First-principles data

Q: What does r2SCAN meta-GGA give for BaV4O9 (Pmmn)?
A: The net magnetization is 0.29 Bohr magnetons per atom.

Task: estimate the r2SCAN meta-GGA result for PbRh2Cr (I4/mmm) (+1% biaxial strain in the (001) plane).
Answer: net magnetization 0.00 Bohr magnetons per atom

Task: estimate the r2SCAN meta-GGA result for full-Heusler GaCo2Fe (-0.8% biaxial strain in the (001) plane).
Answer: net magnetization 1.28 Bohr magnetons per atom
Experiment gives unstrained GaCo2Fe (Fm-3m) a net moment of 1.26 μB/atom.

Task: estimate the r2SCAN meta-GGA result for GaMg5Mn2 (Pbam).
Answer: net magnetization 0.93 Bohr magnetons per atom

Task: estimate the r2SCAN meta-GGA result for Fe4Pt3Ni (I4/mmm).
Answer: net magnetization 1.73 Bohr magnetons per atom

Task: estimate the r2SCAN meta-GGA result for L12-ordered Pt3Co (remark: doubtful: the run may have ended in a false, metastable or unconverged electronic or spin state).
Answer: net magnetization 0.84 Bohr magnetons per atom
In experiments on it, the saturation moment per atom is 0.61 μB.

Task: estimate the PBEsol+SOC result for AlCo2Ta (Fm-3m) (+0.5% biaxial strain in the (001) plane) (remark: doubtful: the smearing may have much effect on the result).
Answer: net magnetization 0.48 Bohr magnetons per atom
In experiments on unstrained AlCo2Ta (Fm-3m), the saturation moment per atom is 0.375 μB.

Q: What does DD-RSH-CAM give for MnSrF6 (P312) (on the lattice of CaMnF6)?
A: The net magnetization is 0.38 Bohr magnetons per atom.

Q: What does HSE06 hybrid DFT give for Zn3MnTe2Se2 (Cmm2) (on the lattice of MnNi3Te2Se2)?
A: The net magnetization is 0.62 Bohr magnetons per atom.

Task: estimate the WC result for NiPtCo3Fe5 (P4mm).
Answer: net magnetization 1.94 Bohr magnetons per atom

Task: estimate the BEEF-vdW result for CrTi2Te4 (C2/m) (spins parallel).
Answer: net magnetization 0.35 Bohr magnetons per atom

Task: estimate the DFT (PBEsol) result for Ag2Mn (C2/m) (+1.5% biaxial strain in the (010) plane, other dimensions held).
Answer: net magnetization 0.00 Bohr magnetons per atom

Q: What does DFT-LDA give for manganese aluminum boride MAB phase (Cmmm) (-1.2% biaxial strain in the (100) plane)?
A: The net magnetization is 0.00 Bohr magnetons per atom.

Q: What does HSE06 hybrid DFT give for DyCsO2 (R-3m)?
A: The net magnetization is 1.25 Bohr magnetons per atom.

Q: What does DFT-LDA give for InCoHf2 (P4/mmm)?
A: The net magnetization is 0.04 Bohr magnetons per atom.

Q: What does HSE06 hybrid DFT give for PdCoPt6Fe8 (P-1) (at 20 GPa)?
A: The net magnetization is 1.93 Bohr magnetons per atom.